gamma-Sb2O3 by r²SCAN → bulk modulus 15 GPa [observed: Sb2O3 (orthorhombic beta (valentinite), Pccn): bulk modulus 40 GPa (powder, 300 K, synchrotron XRD in diamond anvil cell)]
SrV2O5 [C2/c, No. 15] by r²SCAN+U → bulk modulus 61 GPa
Lu2Fe9Ga [P-6m2] by r²SCAN → bulk modulus 126 GPa
Re2TcO6 [P-31m, No. 162] by r²SCAN → bulk modulus 281 GPa
CoPd3Ge2 [P-62m, No. 189] by r²SCAN → bulk modulus 163 GPa
Na3PbTi2(CN2)6 [P-31m, No. 162] by r²SCAN → bulk modulus 74 GPa
ScNi2Pd4 [Cmmm, No. 65] by PBEsol → bulk modulus 184 GPa
CuTiO3 [Cc] by r²SCAN+U → bulk modulus 174 GPa
Ra2CaMoO6 [Fm-3m] by r²SCAN → bulk modulus 119 GPa
Fe4Co3Ga [P4/mbm] by r²SCAN → bulk modulus 181 GPa
MnSnO4 [I41md] by r²SCAN+U → bulk modulus 218 GPa
KVO(PO4) [P4/n, No. 85] by r²SCAN+U → bulk modulus 35 GPa